Simulation summary

Formula  Symmetry  Method  ΔE_f [eV per atom]  experiment
Ni3Se8  R-3, #148  r2SCAN+rVV10  -0.26  -
SnIn16Pb7O40  Fmm2, #42  r2SCAN  -1.51  -
ordered Cd0.8Zn0.2Se  R3m, #160  r2SCAN+rVV10  -0.73  -
Rh2Sc7Te2  Imm2, #44  r2SCAN  -0.90  -
Cu2Ni7  P-31m, #162  r2SCAN  0.04  -
CdSrSb  C2/m, #12  r2SCAN+rVV10  -0.81  -
Sr5Sb2O2  Ima2, #46  r2SCAN+rVV10  -2.04  -
Ta2SrBa3O9  P6_3/m, #176  r2SCAN  -3.27  -
NdB6  Pm-3m, #221  r2SCAN  -0.54  formation enthalpy -327 kJ/mol (at 298 K)
Ge3P4  P-43m, #215  r2SCAN  0.03  -
CsCl-type SrO  -  r2SCAN+rVV10  -2.68  SrO (NaCl type, Fm-3m): formation enthalpy -592 kJ/mol, or -3.068 eV/atom (298 K)
Sn2Tm2O7  Fd-3m, #227  r2SCAN  -2.88  -
MgNaSb  P4/nmm, #129  r2SCAN  -0.66  -
Ni3Sn  P63/mmc  r2SCAN  -0.13  formation enthalpy -93.8 kJ/mol
In7Zn8BeP8S8  R3m, #160  B3LYP  -0.62  -
MnHf3N  Cmcm, #63  r2SCAN  -0.85  -
ReTaSi  P-62m, #189  r2SCAN+rVV10  -0.53  -
ReTiSi  P-62m, #189  r2SCAN  -0.79  -
Hf3SbN  Cmcm, #63  r2SCAN  -1.06  -
WCrCa2O6  P2_1/c, #14  HSE06  -2.61  -
ordered Ba0.125Sr0.875Cu2SiSe4  I222, #23  r2SCANh  -0.91  -
PrRhCd2  Cmcm  r2SCAN  -0.50  -
ZnRh2Sr2  Immm, #71  r2SCAN  -0.37  -
ordered Mg0.75Hg0.25Te  I-42m, #121  r2SCAN+rVV10  -0.80  -